First-principles data

Calculations on TaWSe4 [P-6m2, #187] (+1% uniaxial strain along [11-20]) with LDA yield a DOS within ~0.2 eV of EF of 0.440 states/eV per atom.

With SevenNet-l3i5 (machine-learned potential), we obtain for Zr3Ge3N8 [C2, #5] a VRH shear modulus G of 57.12 GPa, an isotropic Young's modulus in the Voigt–Reuss–Hill (VRH) scheme of 151.4 GPa, a Hill-averaged Poisson ratio of 0.325, a longitudinal sound speed in the polycrystalline material of 6.333 km s⁻¹, a shear sound speed (polycrystalline) of 3.226 km s⁻¹ and a θD from the mean sound velocity of 457.2 K.

Calculations on Nb4CN2 [I4/mmm, #139] (-0.75% biaxial strain in the (001) plane) with r2SCAN yield a DOS within ~0.2 eV of EF of 0.436 states/eV per atom, an E_strained − E_unstrained of 2.941 meV per atom and a mean biaxial stress (tension positive) of -5.023 GPa.

With r2SCAN, we obtain for WTi3Si4 [Pmm2, #25] (at 2 GPa) an atomic volume of 14.6 Å³ per atom.

Calculations on AgAl [P63/mmc] with EAM (force field) (remark: doubtful: it relaxed to a cell whose proportions differ from the given one's by over 8%) yield an atomic volume of 16.8 Å³ per atom. Experimentally, AgAl (R-3m) has a volume of 17.18 Å³/atom (diffraction).

Calculations on beta-Mg2P2O7 [C2/m] (+0.8% biaxial strain in the (001) plane) with PBEsol yield an atomic volume of 10.8 Å³ per atom. When unstrained Mg2P2O7 (C2/m) is measured, the volume is 10.69 Å³/atom (diffraction).

Calculations on Be [P63/mmc] with optB86b-vdW yield a DOS within ~0.2 eV of EF of 0.067 states/eV per atom.

Calculations on TiNbGe2 [Amm2] with PBEsol (remark: without LO-TO splitting) yield an ω_max(Γ) of 315 cm^-1.

With PET-OMat-S (machine-learned potential), we obtain for Sc4Ga3AlN8 [P3m1] an atomic volume of 13.0 Å³ per atom.

With PET-OMat-S (machine-learned potential), we obtain for W2CoNi [P4/mmm, #123] (remark: not the ground state) a lowest zone-center optical phonon frequency (negative if imaginary) of 97.68 cm^-1.

With PBE0, we obtain for cubic CsPbBr3 [Pm-3m] (-2.4% uniaxial strain along [111]) a theoretical minimum direct band gap of 2.900 eV.

Calculations on simple cubic Sb (at 1.5 GPa) with LDA yield a DOS within ~0.2 eV of EF of 0.459 states/eV per atom and a mean Fermi velocity ⟨vF⟩ of 16.44 10⁵ m/s.

With PBEsol, we obtain for franklinite (ZnFe2O4) (spins alternating (001) planes) a mass density of 6.041 g/cm^3 and an avg. NN distance rNN of 1.924 Å. In the lab, ZnFe2O4 (Fd-3m) shows a density of 5.33 g/cm³ (293 K).

Calculations on TaW2Mo3N6 [P3m1, #156] (-0.75% biaxial strain in the (11-20) plane) with PBEsol yield an atomic volume of 11.7 Å³ per atom.

With LDA, we obtain for rutile NbO2 [P42/mnm, #136] an atomic volume of 11.7 Å³ per atom. In experiments on NbO2 (I41/a), the volume is 11.68 Å³/atom (diffraction).

Calculations on a sheet of W2MoS3Se3 (+3.6% uniaxial strain in its plane, at right angles to a shortest lattice vector, other dimensions held) with r2SCAN yield a theoretical Eg of 1.36 eV.